{"compound": "FeSb2", "space_group": "Pnnm", "system": "-2.25% biaxial strain in the (010) plane", "method": "DFT (PBEsol)", "maximum first-shell bond length around antimony [angstrom]": 2.519, "perpendicular strain ε⊥ along the (010) normal [%]": 0.916}
{"compound": "L12 TiAl3", "space_group": "Pm-3m", "method": "DFT (PBE)", "Poisson's ratio from the Hill-averaged bulk and shear moduli": 0.231, "longitudinal wave speed cL in a polycrystal [km s⁻¹]": 7.654, "polycrystalline transverse sound velocity [km s⁻¹]": 4.525, "θD from the mean sound velocity [K]": 595.4, "lab value": "TiAl3 (I4/mmm): Poisson's ratio = 0.16 (single crystal), Debye temperature = 681 K (single crystal, 295 K, from elastic constants, ultrasonic velocities)"}
{"compound": "Sn3Ge4SeTe6", "space_group": "Cm, #8", "system": "biaxially strained by -2% in the (001) plane", "method": "r2SCAN meta-GGA", "mean atomic volume [Å3/atom]": 29}
{"compound": "GeSi2C2", "space_group": "R3m, #160", "system": "at p = 1 GPa", "method": "GFN1-xTB (tight binding)", "remark": "doubtful: it relaxed to a cell whose proportions differ from the given one's by over 8%", "density of states N(E) averaged over approximately EF ± 0.2 eV [states/eV per atom]": 0.327}
{"compound": "Nb3C2", "space_group": "P6_3/mmc, #194", "method": "LAK", "remark": "doubtful: it includes the strain energy of another functional's geometry", "enthalpy of formation [eV/atom]": -0.4}
{"compound": "La2MoSbSe2", "space_group": "P-4m2, #115", "system": "at p = 1 GPa", "method": "DFT-LDA", "density of states N(E) averaged over approximately EF ± 0.2 eV [states/eV per atom]": 0.751}
{"compound": "LaH3", "space_group": "Fm-3m", "method": "DFT (PBE)", "mean atomic volume [Å3/atom]": 11}
{"compound": "Hf3Ta2S6Se4", "space_group": "P3m1, #156", "system": "biaxially strained by +1.2% in the (0001) plane", "method": "DFT-LDA", "density of states N(E) averaged over approximately EF ± 0.4 eV [states/eV per atom]": 0.281}
{"compound": "NaBeSb", "space_group": "P6_3/mmc, #194", "system": "biaxially strained by -2.4% in the (0001) plane", "method": "DFT (PBEsol)", "computed lowest direct band-gap energy E_dir [eV]": 1.316}
{"compound": "ordered SnZr0.5Ti0.5O3", "space_group": "Fm-3m, #225", "method": "DFT-LDA", "directional harmonic mean hole mass ⟨1/mh*⟩⁻¹ [m_0]": 0.336}
{"compound": "MgCeRu2O6", "space_group": "R32, #155", "system": "at p = 2 GPa", "method": "r2SCAN meta-GGA", "density of states N(E) averaged over approximately EF ± 0.2 eV [states/eV per atom]": 0.400, "spin polarization around the Fermi energy [%]": -99.32, "largest single-site spin moment (m_max) [μB]": 0.854}
{"compound": "Zr5TiN6", "space_group": "C2/m, #12", "system": "+3% [001] uniaxial strain", "method": "DFT-LDA", "mean atomic volume [Å3/atom]": 11}
{"compound": "α-gallium nitride", "method": "optB88-vdW", "θD from the mean sound velocity [K]": 603.2, "lab value": "Debye temperature = 600 K (wurtzite)"}
{"compound": "MgZnO2", "space_group": "R3m", "system": "-2% biaxial strain in the (10-10) plane", "method": "r²SCAN+rVV10", "computed energy gap [eV]": 2.1, "lab value": "MgZnO2 (alloy, P63mc): band gap = 4.5 eV (film)"}
{"compound": "Zr2Ta3N5", "space_group": "R-3m, #166", "system": "at p = 20 GPa", "method": "DFT (PBEsol)", "density of states N(E) averaged over approximately EF ± 0.2 eV [states/eV per atom]": 0.365}
{"compound": "stishovite (silica)", "system": "at p = 1.5 GPa", "method": "DFT (PBE)", "theoretical density [g cm⁻³]": 4.152, "mean nearest-neighbour distance [angstrom]": 1.773, "minimum nearest-neighbour distance for Si [angstrom]": 1.773, "lab value": "SiO2 (stishovite, P42/mnm) at ambient pressure: density = 4.287 g/cm³"}